Calculated properties

trigonal GaNHF in P3m1, No. 156; hybrid DFT (HSE06); calculated direct gap Eg^dir 5.14 eV
Li2BaMg2Ge2 in R-3m; DFT (r2SCAN); atomic volume 22.8 Å3/atom [experiment: volume 22.88 Å³/atom (298 K, diffraction)]
calcite lutetium borate; hybrid DFT (HSE06); calculated direct gap Eg^dir 7.35 eV
cubic lanthanum trihydride; hybrid DFT (HSE06); calculated VBM–CBM gap 0.24 eV [experiment: optical gap 1.87 eV]
tetragonal LiTc2B2 in P4/mbm, No. 127; DFT (r2SCAN); E_f -0.41 eV per atom
tetragonal Cs2UO4 (cesium uranate) in I4/mmm, No. 139, temperature: 300; Boltzmann equation in PET-OMat, on a structure that the potential relaxed and DFT didn't; ratio of coherences' conductivity κC to total lattice thermal conductivity at 300 K (Boltzmann equation, machine-learned force field) 5 %; proportion of heat-carrying phonon scattering due to 4-phonon interactions at 300 K (Peierls-Boltzmann equation, machine-learning force field) 11 %; phonon mean free path at 50% cumulative lattice thermal conductivity at 300 K (BTE, machine-learning potential) 12.8 nm
hexagonal LuCuAl in P-62m, No. 189; r2SCAN+rVV10; net magnetic moment μ 0.00 μB/atom
monoclinic Zr5Te6 in Pm, No. 6; r2SCAN+D4; E_f -1.02 eV per atom
cubic K3SbS4 (potassium thioantimonate) in I-43m, No. 217; HSE06 with spin-orbit coupling; offset of the lowest direct bandgap above the fundamental bandgap (HSE06 hybrid functional with spin–orbit interaction) 0.08 eV; spin–orbit lowering of the HSE06 gap Eg 0.01 eV
tetragonal Mg2ZrTl in P4/mmm, No. 123; DFT (r2SCAN); atomic volume 21.6 Å3/atom
cubic NbW3 in Fm-3m, No. 225; PBEsol, quasi-harmonic to first order; average linear thermal expansion coefficient at 300 K (PBEsol) 4.6 10⁻⁶/K; average linear thermal expansion coefficient from 300 to 1000 K calculated with PBEsol 4.8 10⁻⁶/K; average Grüneisen parameter at 300 K (PBEsol) 1.60
rhombohedral Li6CaCd2O6 in R-3, No. 148; DFT (r2SCAN); effective hole mass mh* along the direction of largest mass 6.34 m_0; separation ΔE between the top valence band and the next lower band at the hole band edge 0.00 eV; closest approach in energy of the next band to the lowest conduction band in the vicinity of the CBM 3.27 eV; minimum energy spacing between the highest and second-highest valence bands near the band edge 0.00 eV